DFT results

DFT-HSE06 run on TaTi2N3 (space group P31m, trigonal) finished: near-Fermi-level density of states (DOS, window half-width ≈ 0.4 eV) = 0.499 states/eV per atom
HSE06+D3(BJ) run on CuC4N2H4Cl2 (space group C2/m), at 6 GPa finished: net spin moment = 0.08 μ_B/atom
PBEsol+DMFT run on cubic Ti3Sb finished: largest screened d-shell local moment in the paramagnetic phase = 0.329 Bohr magnetons, largest instantaneous d-shell moment m_inst = 1.702 Bohr magnetons, ratio of the quasiparticle effective mass to the band mass = 1.304
BEEF-vdW run on Ba2Ag5BiS6 (space group C2/m, monoclinic) finished: volume per atom = 24.8 Å3/atom
DFT-r2SCAN run on CuAgHgSnSe2Te2 (space group C2) finished: volume per atom = 29.2 Å3/atom
PET-OMAD-S (machine-learned potential) run on CaTlSbBr3Cl3 (space group P1, triclinic) finished: formation enthalpy = -1.35 eV per atom
PET-OMat-S (machine-learned potential) run on Cs5AuCl4 (space group I4/mmm, tetragonal) finished: minimum optical phonon frequency ω_min at the Γ point (imaginary modes negative) = 14.96 cm-1
r2SCAN-L run on HfTaCSb (space group P-6m2, hexagonal) finished: near-Fermi-level density of states (DOS, window half-width ≈ 0.2 eV) = 0.343 states/eV per atom
DFT-HSE06 run on FrCs5H2F4 (space group C2/m, monoclinic) (remark: doubtful: it includes the strain energy of another functional's geometry) finished: energy relative to the composition-weighted average of Fr3HF2 and Cs3HF2 in their P-3m1 forms = 1.510 meV/atom
DFT-PBEsol run on Pt3Pd2 (space group P-3m1, trigonal) finished: volume per atom = 14.8 Å3/atom
PET-OMAD-S (machine-learned potential) run on AgCu8 (space group I4/mmm, tetragonal), +0.8% (001) biaxial strain (remark: without LO-TO splitting) finished: highest Γ-point phonon frequency = 250 cm-1
DFT-r2SCAN run on Ca2AuSb (space group I4/mmm) finished: maximum phonon frequency at Γ (simulation cell) = 229.8 cm-1
DFT-r2SCAN run on ordered In0.25Al0.75P0.75Sb0.25 (space group P3m1, trigonal) finished: hole effective mass mh* harmonically averaged over directions = 0.292 m_0
HSE06+D3(BJ) run on GeP (space group P-6m2, hexagonal) finished: near-Fermi-level density of states (DOS, window half-width ≈ 0.2 eV) = 0.335 states/eV per atom, average band velocity magnitude at EF = 12.51 10⁵ m/s
DFT-PBEsol run on NbIrCuPt (space group Pmmm, orthorhombic) finished: near-Fermi-level density of states (DOS, window half-width ≈ 0.2 eV) = 0.903 states/eV per atom, average band velocity magnitude at EF = 3.213 10⁵ m/s, Hill shear modulus = 74.87 GPa, Young's modulus (Voigt–Reuss–Hill average) = 205.1 GPa, direction-averaged Drude plasma frequency = 5.009 eV, (ρλ)_avg over directions = 8.025 10⁻¹⁶ Ω m²
DFT-PBEsol run on ordered Ca2AsBr0.5I0.5 (space group R-3m, rhombohedral) finished: minimum optical phonon frequency ω_min at the Γ point (imaginary modes negative) = 44.12 cm-1, mean clamped-ion dielectric constant = 6.408, isotropically averaged refractive index n(λ → ∞) = 2.531, birefringence (ne − no) = -0.167
r2SCAN0 run on 2H-MoTe2 (space group P6_3/mmc, hexagonal) finished: calculated lowest direct band-gap energy E_dir = 2.181 eV; vs measured: smallest direct gap = 1.03 eV (room-temperature photoluminescence)
PET-OMAD-S (machine-learned potential) run on antifluorite Li2O finished: Hill shear modulus = 69.39 GPa, Young's modulus (Voigt–Reuss–Hill average) = 160.8 GPa, elastic stiffness c11 = 203.7 GPa, elastic stiffness c12 = 15.98 GPa, elastic stiffness c44 = 56.59 GPa, Poisson's ratio (Voigt–Reuss–Hill average) = 0.159; vs measured: Young's modulus = 140 GPa (ceramic), C11 = 216 GPa, C12 = 25 GPa, C44 = 59 GPa (300 K, inelastic neutron scattering)
HSE06+D3 run on H4SnNCl3 (space group R3), at 3 GPa finished: minimum optical phonon frequency ω_min at the Γ point (imaginary modes negative) = 51.40 cm-1
DFT (LDA) run on ordered Si0.625Ge0.375 (space group P1, triclinic) finished: calculated band-gap energy = 0.00 eV
SOGGA run on MgVO3 (space group Cmcm) finished: maximum site-projected spin moment = 0.993 Bohr magnetons
HSE06+D3(BJ) run on La2CCl2 (space group P-3m1) finished: volume per atom = 24.9 Å3/atom
rev-vdW-DF2 run on ZrTiS4Br4 (space group C2) finished: calculated band-gap energy = 1.05 eV
PBEsol+DMFT run on CoCuAl4 (space group R-3m, rhombohedral) finished: largest screened d-shell local moment in the paramagnetic phase = 0.107 Bohr magnetons, largest instantaneous d-shell moment m_inst = 1.300 Bohr magnetons, ratio of the quasiparticle effective mass to the band mass = 1.150